Ti4S5Te3 in Pm, #6 by r2SCAN+rVV10 => average DOS within approximately ±0.4 eV of the Fermi level 0.353 states/eV per atom
YNa2KCl6 in R3, #146, under biaxial strain of +3% in the (0001) plane by HSE06 => calculated bandgap energy 6.62 eV
NiTmGe in P6_3/mmc, #194 by HISS => net magnetization 0.66 μB per atom
C12H4N2S2 in P-1, #2 by r2SCAN+D3(BJ) => E_form 0.20 eV per atom
Ga4PAs3 in Amm2, #38 by HSE06 => calculated Eg (direct) 1.421 eV; vs experiment: Ga4PAs3 (alloy, F-43m): band gap = 1.72 eV (film, photoluminescence)
B2NSb, 2D form, under an in-plane biaxial strain of +2.25% by r2SCAN => E_vac − E_VBM 4.76 eV
LaCoSb in I41md, on the lattice of LaCoAs by HISS => average DOS within approximately ±0.2 eV of the Fermi level 0.386 states/eV per atom
HgGa2SSe3 in P1 by PBEsol => V/N 24.8 Å³/atom
SnCaTe2 in P4/mmm, #123 by PBEsol (remark: doubtful: the gap is so narrow that the bands may be inverted) => hole eff. mass (directional harmonic avg.) 0.038 m_0
Re2CrMn3 in R-3m by HSE06 => V/N 11.6 Å³/atom
Al6Co5 in Immm, #71 by rev-vdW-DF2 => average DOS within approximately ±0.4 eV of the Fermi level 0.456 states/eV per atom
RhRuMnGe in F-43m, #216, under biaxial strain of -3% in the (001) plane by PBEsol => atomic orbital magnetic moment (most magnetic element) 0.032 μ_B, energy difference ΔE with respect to the unstrained lattice 22.86 meV/atom, mean in-plane stress σ∥ (positive = tensile) -8.954 GPa
ZnCdTe2 in Pna2_1, #33 by r2SCAN => V/N 31.7 Å³/atom
Cu3Co2 in R-3m, #166 by HSEsol => calculated bandgap energy 0.00 eV
Nb13LiO33 in C2/m, #12, +0.75% shear deformation between [100] and [010] by r2SCAN+D3(BJ) => shear component of the stress tensor 0.119 GPa
Ni2Ga2S5 in P63/mmc by r2SCAN+rVV10 => E_form -0.64 eV per atom